DFT results

formula, symmetry, case, theory, result, measured
orthorhombic LaPtSi₂ (lanthanum platinum silicide), #63, -, DFT-r2SCAN, phonon-limited resistivity at 300 K along the best direction 15.88 μΩ cm; ratio of the highest to the lowest resistivity by direction 2.18; phonon-limited resistivity at 77 K by Ziman's formula in r2SCAN 2.59 μΩ cm; rise of the phonon-limited resistivity with temperature at 300 K in r2SCAN 0.380 % per K; Drude lifetime of the electrons at 300 K in r2SCAN 12.1 fs; plasma energy in r2SCAN 4.56 eV, -
orthorhombic Mg₃Te₂I₂, #31, -, r²SCAN+rVV10, bulk modulus 20 GPa, -
hexagonal Fe-Zn compound FeZn₃(213̄0) slab, #194, -, DFT-r2SCAN, surface energy 1.26 J/m², -
orthorhombic SrMn₂O₃ (strontium manganese oxide), #71, -, r²SCAN+U, largest atomic moment 3.99 μB; magnetisation 0.00 T; lead of parallel spins over the best other order -107 meV per magnetic atom, -
rhombohedral Al₆Sr₆LiSbO₁₈, #148, start: r²SCAN, G0W0@r²SCAN, least direct gap by G0W0 from r2SCAN 6.75 eV; excess of the least direct gap over the band gap by G0W0 from r2SCAN 0.12 eV, -
cubic strontium hafnate, -, -, PBE0, net magnetic moment 0.00 μB per atom, -
tetragonal Pt₂TiO₆ (platinum titanium oxide), #136, temperature: 300, r²SCAN+U, lattice thermal conductivity in its best direction at 300 K by the Boltzmann equation in r2SCAN+U 36.37 W/(m K); mean lattice thermal conductivity with one isotope of each element at 300 K by the Boltzmann equation in r2SCAN+U 30.15 W/(m K); share of the heat-carrying phonons' scattering that is by four-phonon collisions at 300 K by the Boltzmann equation in r2SCAN+U 3.8 %; free path beyond which half of the heat is carried at 300 K by the Boltzmann equation in r2SCAN+U 85.3 nm; lattice thermal conductivity along a at 300 K by the Boltzmann equation in r2SCAN+U 26.62 W/(m K); lattice thermal conductivity along b at 300 K by the Boltzmann equation in r2SCAN+U 26.62 W/(m K), -
CaWO4, I41/amd, -, r²SCAN0, calculated band gap 7.25 eV, -
tetragonal Fe₄PbSr₆O₁₀Cl₆, #123, -, r²SCAN+U, formation energy -2.39 eV per atom, -
orthorhombic vanadium monosulfide (VS), #63, -, r²SCAN+rVV10, volume 15.7 Å³ per atom, VS (P63/mmc): volume 14.21 Å³/atom (diffraction)
cubic Sc₃O₄ (scandium oxide), #227, -, DFT-r2SCAN, contrast of the reflectance between polarisations at 633 nm 0 points; mean ε2 of the transitions between bands from 800 to 2500 nm 4.4; mean absorption of a small sphere in water from 700 to 1350 nm 38.5 μm² per μm³; mean absorption of a small sphere in water from 400 to 700 nm 4.9 μm² per μm³, -
tetragonal Ti-Ni-Sn compound Ti₂Ni₂Sn, #127, -, DFT-r2SCAN, net magnetic moment 0.00 μB per atom, -
cubic Ti-Au-Ga compound TiAuGa, #216, "temperature: 300, bands: hse06, carriers: holes, doping: 19", "strained cells' levels (r²SCAN, without spin-orbit coupling)", holes' deformation potential 0.9 eV, -
BaZnF4, P21/c, -, DFT-HSE06, calculated band gap 7.23 eV, -
monoclinic GaZnGeN₃(001) slab, #4, -, DFT-r2SCAN, surface energy 1.81 J/m², -
NiZn2, Cmcm, -, "PBEsol, at 300 K with vibrations", volume at 300 K with vibrations by PBEsol 12.32 Å³ per atom, -